La₃GaSe₆ in Cmc2₁, #36
functional: r2SCAN
mean atomic volume: 29.7 Å³ per atom

Fe3ZrO8 in Immm
functional: r2SCAN
mean atomic volume: 10.7 Å³ per atom

In₈BiAs₇ in F4̄3m, #216
functional: r2SCAN+rVV10
mean atomic volume: 29.2 Å³ per atom

Sr₄HfO₆ in R3̄c, #167
functional: r2SCAN
mean atomic volume: 15.7 Å³ per atom

Pd₂CuAl₄ in R3̄m, #166
functional: r2SCAN+rVV10
mean atomic volume: 15.0 Å³ per atom

ZrAsTe in P4/nmm, #129
functional: r2SCAN+rVV10
mean atomic volume: 22.3 Å³ per atom

SmPd3S4 in Pm-3n
functional: r2SCAN
mean atomic volume: 18.9 Å³ per atom

ScNiRh in Imma
functional: r2SCAN
mean atomic volume: 14.8 Å³ per atom

Co3Ni7 in C2/m
functional: r2SCAN
mean atomic volume: 10.6 Å³ per atom

MAX-phase Ti₂GaC
functional: r2SCAN
mean atomic volume: 13.6 Å³ per atom

Mo₂O₃ in R3̄c, #167
functional: r2SCAN+U
mean atomic volume: 12.0 Å³ per atom

monoclinic Mo₉O₂₆ in P2/c, #13
functional: r2SCANh
mean atomic volume: 14.2 Å³ per atom
observed: volume = 13.86 Å³/atom (diffraction)

MgAlSiN3 in Cc
functional: r2SCAN
mean atomic volume: 10.5 Å³ per atom

SrHfAs2 in R-3m
functional: r2SCAN+rVV10
mean atomic volume: 24.3 Å³ per atom

B2 GdAl
functional: r2SCAN
mean atomic volume: 24.0 Å³ per atom

HgGeTe in P3m1, #156
functional: r2SCAN+rVV10
mean atomic volume: 27.1 Å³ per atom

AgAl₃As₂Te₂ in P4̄m2, #115
functional: r2SCAN+rVV10
mean atomic volume: 26.3 Å³ per atom

Ac₂RuO₆ in P2₁2₁2₁, #19
functional: r2SCAN
mean atomic volume: 15.4 Å³ per atom

MnSi₂ in I4/mmm, #139
functional: r2SCAN
mean atomic volume: 11.6 Å³ per atom

Hf₂GaSi in P2₁/m, #11
functional: r2SCAN
mean atomic volume: 17.7 Å³ per atom

Sc₄As₃S in Cmmm, #65
functional: r2SCAN
mean atomic volume: 19.8 Å³ per atom

α-MgAgSb
functional: r2SCAN+rVV10
mean atomic volume: 22.1 Å³ per atom
observed: volume = 22.27 Å³/atom (diffraction)

Sc₃PTe₃ in P2₁/m, #11
functional: r2SCAN+rVV10
mean atomic volume: 25.9 Å³ per atom

KBiO₂ in C2/c, #15
functional: r2SCAN+rVV10
mean atomic volume: 18.4 Å³ per atom
observed: volume = 18.92 Å³/atom (diffraction)